compound & symmetry & method & remark & result & measured \\
\hline
AlCu2Ti & P4mm & EAM (force field) & doubtful: it relaxed to a cell whose proportions differ from the given one's by over 8% & mean atomic volume 15 Å3/atom & AlCu2Ti (Fm-3m): volume = 13.66 Å³/atom (diffraction) \\
NiAs-type BiNi & - & SCAN & - & N(E) within ~0.2 eV of E_F 0.592 states/eV per atom; mean Fermi velocity ⟨v_F⟩ 6.453 10⁵ m/s & - \\
ordered AlP0.25As0.75 & R3m & DFT (LDA) & - & calculated bandgap energy 1.4 eV & - \\
ZnBe3Se4 & P-43m & DFT (LDA) & - & transverse wave speed c_T in a polycrystalline solid 3.146 km/s; Debye temperature derived from elastic moduli 398.7 K & - \\